cesium bismuth oxide (CsBiO3) [Pm-3m, #221] by PBE+D3(BJ) => calculated band gap 0.00 eV
antifluorite sodium sulphide, (111) surface plane, 15.1 Å film by PBE => calculated band gap 2.44 eV
beta-Si3N4 [P63/m], (0001) surface, 5.8 Å film by HSE06@PBE => calculated band gap 3.72 eV [measured: bulk Si3N4 (amorphous): band gap 5.0 eV (approximate value)]
hafnium titanium carbide (HfTiC2) [Pmmn, #59] by PBE => calculated band gap 0.00 eV
Ba2YScSe5 [Cmc21] by PBEsol => calculated band gap 1.30 eV
α-quartz silicon dioxide [P3_221, #154], (0001) surface plane, 7.4 Å film by RPBE+D3 => calculated band gap 3.67 eV [measured: bulk SiO2 (quartz, P3121): band gap 9.0 eV (approximate)]
Pt2SSe3 [Pm, #6], two-dimensional structure, 2 layers by r2SCAN+rVV10 => calculated band gap 0.71 eV
tin cadmium telluride (SnCd2Te3) [I4/mmm, #139], (100) surface plane, 8.8 Å film by LDA (remark: doubtful: the gap is so narrow that the bands may be crossed or inverted) => calculated band gap 0.05 eV
InGaAsBi [R3m, #160] by PBE0 => calculated band gap 0.00 eV
cadmium indium gallium selenide (CdInGaSe4) [P222, #16] by HSE06@PBE => calculated band gap 1.70 eV
Cd2HgS2Te [P3m1, #156], (11-20) surface plane, 8.6 Å film by HSEsol => calculated band gap 1.93 eV
CdMgTe2 [P3m1], (11-20) surface, 4.6 Å film by HSE06@PBE => calculated band gap 3.33 eV
magnesium zinc fluoride (MgZnF4) [Cmmm, #65] by HSE06@PBE => calculated band gap 7.72 eV
Y2O2Se (yttrium oxyselenide) [P-3m1, #164] by LDA => calculated band gap 1.92 eV
anduoite (ruthenium diarsenide) by r2SCAN => calculated band gap 0.58 eV [measured: band gap 0.69 eV (powder, temperature-dependent resistivity)]
SnO [Pmn21], sheet, 3 layers by r2SCAN+rVV10 => calculated band gap 2.11 eV [measured: SnO (P4/nmm): optical gap 4.2 eV (nanostructure, 1 layer, electron energy-loss onset)]